crystal  symmetry  measured  functional  remark  result
Sr16Hf7WO32  P2/m  -  PBE0  the magnetic order is undecided  maximum atomic magnetic moment μ_max 0.86 μB; saturation magnetization 0.03 T
CsNi₂₀N₄  Cmmm, #65  -  r²SCAN  the magnetic order is undecided  maximum atomic magnetic moment μ_max 0.90 μB; saturation magnetization 0.28 T; magnitude of the spin polarisation P at the Fermi energy 23 %; energy change from FM to the most stable non-FM ordering 0.0 meV per magnetic atom
Heusler Co₂VAl  -  ordered moment = 0.92 μB (for Co), saturation moment per atom = 0.412 μB (L2_1/B2, partial B2 disorder)  r²SCAN  -  maximum atomic magnetic moment μ_max 1.12 μB; saturation magnetization 0.50 T; magnitude of the spin polarisation P at the Fermi energy 100 %; energy change from FM to the most stable non-FM ordering 99 meV per magnetic atom
Ca₃MnN₃  P6₃/m, #176  -  r²SCAN  -  maximum atomic magnetic moment μ_max 1.56 μB; saturation magnetization 0.00 T; energy change from FM to the most stable non-FM ordering -14 meV per magnetic atom